Simulation summary

| crystal | symmetry | case | method | remark | result | measured |
|---|---|---|---|---|---|---|
| SrTiP2O8 | C2/c | - | r2SCAN | - | cell parameter a 16.50 Å; unit cell dimension b 5.186 Å; c-axis lattice parameter 8.153 Å; β angle of the conventional unit cell 116.7 deg | a = 16.462, b = 5.172, c = 8.119 Å (single crystal, single-crystal X-ray diffraction, on the paper's own axes) |
| francium potassium chromium oxide FrK2CrO4 | I-42m | (100)-oriented surface, 15.9 Å thick | r2SCAN | - | max. atomic spin moment ms 0.841 μ_B | - |
| Ga5As3Sb2 | Cm | neutral Sb vacancy, 30-atom cell, from the pure elements | LDA | doubtful: it includes the strain energy of another functional's geometry | defect formation energy 3.03 eV | - |
| YLuS3 | Cmcm | - | r2SCAN | - | average volume per atom 22.0 A^3/atom | - |